Calculated properties

hafnium tin vanadium sulfide (Hf2SnV2S10) [No. 164]; r2SCAN+rVV10; volume 20.6 Å³ per atom
PbH4O2Br2 [No. 12]; SG4; volume 21.0 Å³ per atom
Ta7Mo [R-3m]; PBEsol; volume 17.3 Å³ per atom
LuCuO3 [Pbcm]; r2SCAN; volume 11.6 Å³ per atom
Ti2MnPd2CoAl2 [No. 115]; PBEsol; volume 13.4 Å³ per atom
cesium tantalum chloride (Cs2TaCl6) [No. 164]; LDA; volume 26.2 Å³ per atom [measured: Cs2TaCl6 (Fm-3m): volume = 30.10 Å³/atom (200 K, diffraction)]
Mo2VSi2 [P4/mbm], +2.4% biaxial strain in the (001) plane; PBEsol; volume 14.1 Å³ per atom
ZrIrCo4 intermetallic [No. 216]; LDA; volume 12.1 Å³ per atom
Ge9C7 [No. 156]; r2SCAN+rVV10; volume 13.7 Å³ per atom
C10H18Br2N4O2Sn [P-1]; rVV10 (remark: doubtful: the cell isn't fully relaxed); volume 11.1 Å³ per atom
C14H12CoN2O10 [P-1], at 4 GPa; rVV10 (remark: doubtful: it relaxed to a cell whose proportions differ from the given one's by over 8%); volume 8.0 Å³ per atom [measured: C14H12CoN2O10 (P-1) at ambient pressure: volume = 9.77 Å³/atom (293 K, diffraction)]
Sr4CuO5 [I4/m]; PBEsol; volume 15.3 Å³ per atom
BaSrCa4P2Bi2 [I4mm]; PET-OMAD-S+D3(BJ) (machine-learned potential); volume 33.5 Å³ per atom
aluminum oxide (Al2O3) [No. 194]; LC-ωPBE; volume 9.0 Å³ per atom [measured: Al2O3 (R-3c): volume = 8.48 Å³/atom (diffraction)]
YZnSn [P63/mmc]; PBEsol; volume 21.7 Å³ per atom
holmium digallide (HoGa2) [No. 227]; MACE-MPA-0 (machine-learned potential); volume 19.5 Å³ per atom [measured: HoGa2 (P6/mmm): volume = 20.51 Å³/atom (diffraction)]
Ne [Im-3m], +3% biaxial strain in the (001) plane; r2SCAN+D3(BJ) (remark: doubtful: two programs disagree under rVV10); volume 17.6 Å³ per atom
Ta5WMn4 [P4/mmm], at 12 GPa; r2SCAN+rVV10; volume 14.0 Å³ per atom
In4GaAlN3As3 [Cm], at 5 GPa; PET-OMAD-S (machine-learned potential); volume 18.4 Å³ per atom
In3AlN3Sb [No. 156]; r2SCAN; volume 18.3 Å³ per atom
C14H8N2Se3 [No. 29], at 8 GPa; rVV10; volume 9.5 Å³ per atom [measured: C14H8N2Se3 (Pca21) at ambient pressure: volume = 12.67 Å³/atom (296 K, diffraction)]
BeZnSi2P4 [No. 42]; PET-MAD-S 1.6 (machine-learned potential); volume 17.8 Å³ per atom
LiC2N3 [Cmcm]; LDA; volume 10.2 Å³ per atom
tungsten aluminum oxide (WAlO4) [No. 113]; PET-MAD-S 1.6 (machine-learned potential); volume 10.1 Å³ per atom [measured: WAlO4 (C2/m): volume = 9.78 Å³/atom (diffraction)]
KSbN2 [No. 227]; r2SCAN+rVV10; volume 21.4 Å³ per atom
hafnium titanium cobalt boride (HfTiCo2B6) [No. 12]; PET-OMAD-S (machine-learned potential); volume 8.5 Å³ per atom
Co4In3Ni3 [P3m1]; r2SCAN; volume 15.0 Å³ per atom
C48H20I4 [P-1]; PET-MAD-S 1.6+D3(BJ) (machine-learned potential); volume 11.9 Å³ per atom
Co3CuAl2 [P3m1]; PBEsol; volume 11.7 Å³ per atom
C14H14N4O4 [No. 2], at 2 GPa; HSE06+D3; volume 8.5 Å³ per atom [measured: C14H14N4O4 (P-1) at ambient pressure: volume = 9.93 Å³/atom (298 K, diffraction)]
Mg2STe [R3m]; SevenNet-l3i5 (machine-learned potential); volume 28.4 Å³ per atom
W3VS6Se2 [No. 156]; rVV10; volume 19.1 Å³ per atom